Simulation summary

formula & space group & measured & functional & result \\
\hline
tetragonal La$_{4}$InSbS$_{9}$ & P4$_{1}$2$_{1}$2, #92 & a = 10.273, c = 28.312 Å (293 K, diffraction) & r²SCANh & lattice parameter a 10.360 Å; length of lattice vector c 28.370 Å \\
monoclinic ZrCl$_{4}$ & P2/c, #13 & a = 6.361, b = 7.407, c = 6.256 Å (X-ray diffraction, on the paper's own axes) & optB86b-vdW & lattice parameter a 6.310 Å; length of lattice vector b 7.369 Å; length of lattice vector c 6.206 Å; crystallographic angle β 108.86 ° \\
cubic Mg$_{2}$Si & Fm$\bar{3}$m, #225 & a = 6.351 Å & vdW-DF2 & lattice parameter a 6.408 Å \\
jacobsite (MnFe$_{2}$O$_{4}$) & - & a = 8.425 Å (ceramic) & PBE & lattice parameter a 8.448 Å \\
orthorhombic Cu$_{2}$MgSiS$_{4}$ & Pmn2$_{1}$, #31 & a = 7.563, b = 6.448, c = 6.179 Å (single crystal, single-crystal X-ray diffraction, on the paper's own axes) & PBE & lattice parameter a 7.603 Å; length of lattice vector b 6.458 Å; length of lattice vector c 6.217 Å \\
SbO2 & Pna21 & a = 5.434, b = 4.809, c = 11.779 Å (diffraction, on the paper's own axes) & HSE06 & lattice parameter a 5.459 Å; length of lattice vector b 4.843 Å; length of lattice vector c 11.837 Å \\
CdI2-type CoI$_{2}$ & - & a = 3.96 Å & r²SCAN+rVV10 & lattice parameter a 4.013 Å; length of lattice vector c 6.579 Å \\
tetragonal Cr$_{5}$B$_{3}$ & I4/mcm, #140 & a = 5.473 Å (tetragonal) & PBEsol & lattice parameter a 5.385 Å; length of lattice vector c 9.847 Å \\
hexagonal Nd$_{3}$Ga$_{3}$Ge$_{2}$O$_{10}$S$_{3}$ & P$\bar{6}$2c, #190 & a = 10.016, c = 7.337 Å (hexagonal, single crystal) & HSEsol & lattice parameter a 9.966 Å; length of lattice vector c 7.299 Å \\
cubic Y$_{2}$O$_{3}$ & Ia$\bar{3}$, #206 & a = 10.607 Å (cubic) & rVV10 & lattice parameter a 10.694 Å \\
hexagonal Laves phase NbFe$_{2}$ & - & a = 4.83, c = 7.89 Å (C14) & revPBE+D3 & lattice parameter a 4.706 Å; length of lattice vector c 7.751 Å \\
BN & F-43m & a = 3.615 Å (zinc blende, high-pressure form) & PBE0 & lattice parameter a 3.597 Å \\
hexagonal Zn$_{2}$Mo$_{3}$O$_{8}$ & P6$_{3}$mc, #186 & a = 5.784, c = 9.9 Å (single crystal, single-crystal X-ray diffraction) & PBE+U & lattice parameter a 5.830 Å; length of lattice vector c 10.034 Å \\
α-Sb$_{2}$O$_{3}$ & - & a = 11.162 Å (cubic) & r²SCAN+D3 & lattice parameter a 11.119 Å \\
orthorhombic Th$_{2}$S$_{3}$ & Pnma, #62 & a = 10.99, b = 3.96, c = 10.85 Å (diffraction, on the paper's own axes) & RPBE & lattice parameter a 10.929 Å; length of lattice vector b 3.950 Å; length of lattice vector c 11.049 Å \\
GdRu2 & P63/mmc & a = 5.276, c = 8.904 Å (MgZn2 type (C14)) & r²SCANh & lattice parameter a 5.272 Å; length of lattice vector c 8.926 Å \\
downeyite (SeO$_{2}$) & - & a = 8.35 Å (tetragonal) & r2SCAN & lattice parameter a 8.452 Å; length of lattice vector c 5.096 Å \\
YAu3 & Pmmn & - & PBE & lattice parameter a 5.053 Å; length of lattice vector b 6.215 Å; length of lattice vector c 5.151 Å \\
cotunnite-type SrH$_{2}$ & - & a = 6.361, b = 3.857, c = 7.303 Å (293 K, diffraction, on the paper's own axes) & PBEsol & lattice parameter a 6.245 Å; length of lattice vector c 7.192 Å \\
orthorhombic NaGe$_{3}$P$_{3}$ & Pmc2$_{1}$, #26 & a = 3.628, b = 8.407, c = 10.332 Å (93 K, diffraction, on the paper's own axes) & optB86b-vdW & lattice parameter a 3.640 Å; length of lattice vector b 8.341 Å; length of lattice vector c 10.374 Å \\
wolframite InTaO$_{4}$ & P2/c, #13 & a = 4.829, b = 5.779, c = 5.159 Å (powder XRD, on the paper's own axes) & PBE+D3 & lattice parameter a 4.859 Å; length of lattice vector b 5.838 Å; length of lattice vector c 5.192 Å; crystallographic angle β 91.31 ° \\
BaZnF4 & Cmc21 & a = 4.194, b = 14.539, c = 5.84 Å (150 K, diffraction, on the paper's own axes) & HSE06+D3 & lattice parameter a 4.174 Å; length of lattice vector b 14.529 Å; length of lattice vector c 5.829 Å \\
cubic Pd$_{2}$ZrGa & Fm$\bar{3}$m, #225 & a = 6.375 Å (polycrystal, powder XRD) & r2SCAN & lattice parameter a 6.419 Å \\
melilite-type Sr$_{2}$CdGe$_{2}$OS$_{6}$ & - & a = 9.608 Å (tetragonal) & HSE06 & lattice parameter a 9.677 Å; length of lattice vector c 6.228 Å \\
dwornikite (NiSO$_{4}$·H$_{2}$O) & - & a = 6.829, b = 7.605, c = 7.463 Å (monoclinic kieserite type (alpha), single crystal, 293 K, C2/c setting, single-crystal XRD, on the paper's own axes) & PBEsol & lattice parameter a 6.647 Å; length of lattice vector b 7.717 Å; length of lattice vector c 7.365 Å; crystallographic angle β 116.70 ° \\
ZnTe & - & a = 6.1 Å (bulk) & MS2 & lattice parameter a 6.070 Å \\
cubic HoNiSb & F$\bar{4}$3m, #216 & a = 6.262 Å (powder) & BEEF-vdW & lattice parameter a 6.363 Å \\
orthorhombic Co$_{2}$Si & - & a = 4.906, b = 3.729, c = 7.09 Å (powder, Guinier X-ray diffraction, on the paper's own axes) & revTPSS & lattice parameter a 4.797 Å; length of lattice vector b 3.679 Å; length of lattice vector c 6.952 Å \\
K3SmAs2S8 & C2/c & - & r2SCAN & lattice parameter a 10.464 Å; length of lattice vector b 18.992 Å; length of lattice vector c 8.915 Å; crystallographic angle β 117.13 ° \\
hexagonal InGaO$_{3}$ & - & a = 3.31, c = 12.039 Å (database record of J. Inorg. Nucl. Chem. 30) & r²SCAN0 & lattice parameter a 3.294 Å; length of lattice vector c 11.957 Å \\
NdPO4 & P21/c & b = 6.95 Å (diffraction, on the paper's own axes) & PBE0 & lattice parameter a 6.408 Å; length of lattice vector b 6.987 Å; length of lattice vector c 8.139 Å; crystallographic angle β 125.93 ° \\
Li2ZrF6 & P-31m & a = 4.973, c = 4.658 Å (hexagonal) & rVV10 & lattice parameter a 4.987 Å; length of lattice vector c 4.674 Å \\